First-principles data

We ran HSE on a neutral S antisite on the Th site in monoclinic cesium barium thorium sulfide Cs2BaThS4 (P2/m, monoclinic) (32-atom cell, from the pure elements) (remark: doubtful: it includes the strain energy of another functional's geometry) and found that its defect formation enthalpy ΔHf is 9.12 eV. When the (10-10) surface of hexagonal Mg2FeGa3 intermetallic (P63/mmc, hexagonal) (4.5 Å film) is calculated with HSE (remark: doubtful), the spin polarization P close to the Fermi level is 18.48 %. We ran GGA-PBEsol on trigonal Sn6Ge5Si (P3m1, trigonal) and found that its DOS within ~0.4 eV of EF is 0.203 states/eV per atom. When a neutral O self-interstitial in tetragonal SrTeO4 (I41/a, tetragonal) (24-atom cell, from the pure elements) is calculated with HSE (remark: doubtful: it includes the strain energy of another functional's geometry), the defect formation enthalpy ΔHf is 1.92 eV. We ran r²SCAN on Li on the Pd site in cubic Ti6PdAu intermetallic (Pm-3, cubic) (1 in 4) and found that its energy of substitution is 2.83 eV. We ran GGA-PBEsol on LaIr2 (Fd-3m) and found that its cell volume per atom is 18.6 Å^3/atom. Experimentally, LaIr2 (Fd-3m) has a volume of 18.92 Å³/atom (diffraction). When cubic iron tin carbide Fe3SnC (Pm-3m, cubic) is calculated with SCAN+rVV10, the DOS within ~0.4 eV of EF is 0.797 states/eV per atom. When rhombohedral strontium iridium oxide Sr4IrO6 (R-3c, rhombohedral) is calculated with BLYP, the largest local magnetic moment (spin contribution) is 0.579 μB.